compound	space group	method	remark	maximum zone-center phonon frequency (no LO-TO splitting) [cm⁻¹]	experiment
CoAg2Cu	C2/m	EAM (force field)	without LO-TO splitting	225	-
MoSeTe	P6_3mc	PBE+D3(BJ)	without LO-TO splitting	321	-
magnesium metasilicate (MgSiO3)	C2/m	MACE-MPA-0 (machine-learned potential)	without LO-TO splitting	951	MgSiO3 (R-3): highest zone-centre phonon 802 cm⁻¹ (powder, 293 K, Raman spectroscopy)
BiAu2InSb2	R3m	PET-OMat-S (machine-learned potential)	without LO-TO splitting	118	-
BiSnCuAu	P3m1	PET-OMat-S (machine-learned potential)	without LO-TO splitting	187	-
TaScGe4	F222	PBEsol	without LO-TO splitting	326	-
VGe2Sb	R3m	PBEsol	without LO-TO splitting	259	-
Mo2W5	C2/m	PET-OMat-S (machine-learned potential)	without LO-TO splitting	233	-
In3P2As	Imm2	PET-OMat-S (machine-learned potential)	without LO-TO splitting	309	-
Ga2InSb3	P3m1	PET-OMat-S (machine-learned potential)	without LO-TO splitting	201	-
Ti2CSi	Pmc2_1	PET-OMat-S (machine-learned potential)	without LO-TO splitting	509	-
Sn2CdAu	P-3m1	PBEsol	without LO-TO splitting	164	-
CoOsSb4	P2/m	PET-OMat-S (machine-learned potential)	without LO-TO splitting	254	-
ordered NiGe0.5Si0.5	Pmc2_1	PBEsol	without LO-TO splitting	384	-
Al2In3P2As3	Cm	SevenNet-l3i5 (machine-learned potential)	without LO-TO splitting	404	-
SnPbSTe	R3m	PET-OMAD-S (machine-learned potential)	without LO-TO splitting	166	-